DFT results

Compound & Space group & System & Theory & Remark & Result & experiment \\
\hline
Sr2LaNbO6 & P4/mmm & - & r2SCAN & - & mean atomic volume 16.1 A^3/atom & - \\
strontium ruthenium zirconium oxide (Sr$_2$RuZrO$_6$) & No. 123 & under 8 GPa pressure & LAK & - & density of electronic states g(E) within roughly 0.2 eV on either side of the Fermi level 0.200 states/eV per atom; spin polarisation of the electronic states near the Fermi level -87.23 %; largest local magnetic moment (spin contribution) 1.603 μ_B & - \\
ordered Ta$_{0.25}$Nb$_{0.75}$ & No. 223 & lattice fixed to that of TaMo$_3$ & PBEsol & without LO-TO splitting & highest phonon wavenumber at q = 0 (without LO–TO splitting) 247 cm^-1 & - \\
ordered Al$_{0.5}$In$_{0.5}$CuO$_2$ & No. 164 & lattice fixed to that of ScCu$_2$InO$_4$ & PBE & - & G$_H$ 33.04 GPa; Hill Young's modulus E$_H$ 88.20 GPa; elastic modulus C$_{11}$ 105.5 GPa; elastic modulus C$_{12}$ 61.02 GPa; elastic modulus C$_{13}$ 60.96 GPa & - \\
copper indium tungsten oxide (CuInW$_2$O$_8$) & No. 15 & - & PBEsol & doubtful: the result may have an error that comes from the set-up or the analysis & conduction-band effective mass 1.30 m_e & - \\
barium tin titanium oxide (Ba$_2$SnTiO$_6$) & No. 123 & +1.6% biaxial strain in (001), no Poisson relaxation & PET-OMAD-S (machine-learned potential) & - & energy difference ΔE with respect to the unstrained lattice 7.693 meV per atom; average in-plane stress (tensile positive) 5.561 GPa & - \\
ordered In$_2$S$_{1.5}$Se$_{1.5}$ & No. 155 & under biaxial strain of -3.6% in the (10-10) plane & PET-MAD-S 1.6 (machine-learned potential) & - & energy difference ΔE with respect to the unstrained lattice 18.43 meV per atom; average in-plane stress (tensile positive) -3.352 GPa & - \\
rock-salt LaSe & Fm-3m & at 6 GPa & PBE & - & a-axis length 5.957 Å; density 6.846 g/cm3; average nearest-neighbor distance ⟨d$_{NN}$⟩ 2.978 Å; minimum first-shell coordination distance d$_{min}$ of La 2.978 Å; maximum first-shell La–neighbour separation r$_{max}$ 2.978 Å; volume change -7.064 % & LaSe (Fm-3m) at ambient pressure: a = 6.048 Å (diffraction) \\
ordered Ga$_{0.8}$Al$_{0.2}$Bi & No. 82 & - & PET-MAD-S 1.6 (machine-learned potential) & - & incompressibility 41 GPa & - \\
cubic aluminum phosphide & - & - & PBEsol0 & - & calculated electronic band gap 2.87 eV & band gap 2.52 eV (0 K, indirect) \\
NbWS$_3$Se & No. 12 & under biaxial strain of -1.5% in the (100) plane & PBE+D3(BJ) & - & maximum first-shell Se–neighbour separation r$_{max}$ 2.565 Å; out-of-plane strain normal to (100) 0.455 % & - \\
ordered LuSc$_{0.5}$In$_{0.5}$N$_2$ & No. 119 & - & PET-MAD-S 1.6+D3(BJ) (machine-learned potential) & - & mean atomic volume 12.4 A^3/atom & - \\